Benchmark for Rb2Cd2Be3F12 (P213)

Volume
- calculated, r2SCAN meta-GGA: 14.79 Å³/atom
- experiment: 14.74 Å³/atom (diffraction)